| crystal | space group | system | functional | result | experiment |
|---|---|---|---|---|---|
| AlF₆Fr₂Tl | No. 225 | - | DD-r2SCANH | calculated maximum gap around the Fermi energy 8.758 eV; calculated highest occupied to lowest unoccupied eigenvalue gap 8.758 eV | - |
| scheelite-type barium molybdate | - | Sr-on-Ba substitution, 12.5% Sr | MGGAC | calculated maximum gap around the Fermi energy 4.784 eV; calculated highest occupied to lowest unoccupied eigenvalue gap 4.784 eV | undoped BaMoO4 (scheelite, I41/a): optical gap 4.3 eV (powder, solid-state synthesis at 900 C, crystallite size 154 nm, UV-Vis absorption) |
| Ga₃In₄P₇ | No. 160 | Ge-on-P substitution (site 7 of 7), 1 in 21 | DFT-r2SCAN | calculated maximum gap around the Fermi energy 0.579 eV; calculated highest occupied to lowest unoccupied eigenvalue gap 0.000 eV | - |
| InGaN2 | Cm | As substituting for N (site 8 of 8), 1 in 16 | DD-RSH-CAM | calculated maximum gap around the Fermi energy 0.837 eV; calculated highest occupied to lowest unoccupied eigenvalue gap 0.837 eV | In0.5Ga0.5N (alloy, wurtzite, P63mc): band gap 1.75 eV (film, 295 K, optical absorption) |
| BiI₂O₂Y | - | Se-on-I substitution (next to 1 Bi, 4 I, 4 O and 4 Y) in a sheet, 1 in 8 | DFT-HSE06 | calculated maximum gap around the Fermi energy 1.837 eV; calculated highest occupied to lowest unoccupied eigenvalue gap 0.775 eV; net μ_spin per cell 1 Bohr magnetons; highest spin moment of any atom 0.517 Bohr magnetons | - |
| Rb₂S₃Si | No. 12 | Se-on-S substitution (site 1 of 3), 16.7% Se | r2SCAN+rVV10 | calculated maximum gap around the Fermi energy 2.938 eV; calculated highest occupied to lowest unoccupied eigenvalue gap 2.938 eV | - |
| Ge5S2Se2Te | Cm | neutral Ge vacancy (next to 1 S, 3 Se and 2 Te), 30-atom cell | DFT-r2SCAN | calculated maximum gap around the Fermi energy 0.478 eV; calculated highest occupied to lowest unoccupied eigenvalue gap 0.000 eV | - |
| AcKSeTe | No. 160 | Cl-on-Se substitution, 1 in 7 | DD-r2SCANH | calculated maximum gap around the Fermi energy 2.610 eV; net μ_spin per cell 1 Bohr magnetons; highest spin moment of any atom 0.067 Bohr magnetons | - |